Within r²SCAN, Na2Au9Zn8 (space group R-3m) is found to have a volume of 17.8 Å³ per atom.
tetragonal double perovskite Sr2CdWO6 (space group I4/m) was studied in PBE0, where its volume equals 13.6 Å³ per atom.
Within r²SCAN, KEu2Mg4Ge4 (space group Immm) is found to have a volume of 24.1 Å³ per atom.
Cs2MnO4 (space group Cmc21) was studied in r2SCAN+U, where its volume equals 21.4 Å³ per atom. As measured, Cs2MnO4 (Pnma) has a volume of 20.99 Å³/atom (diffraction).
Cs2BaTe2 (space group Ibam) was studied in r2SCAN+rVV10, where its volume equals 55.9 Å³ per atom.
CsSrLuCl6 (space group R3) was studied in GGA-PBE, where its volume equals 36.4 Å³ per atom.
Rb2S (space group Pbcm) was studied in r²SCAN, where its volume equals 38.1 Å³ per atom. When Rb2S (Fm-3m) is measured, the volume is 37.31 Å³/atom (diffraction).
SrYNI2 (space group C2/m) was studied in r2SCAN+rVV10, where its volume equals 30.3 Å³ per atom.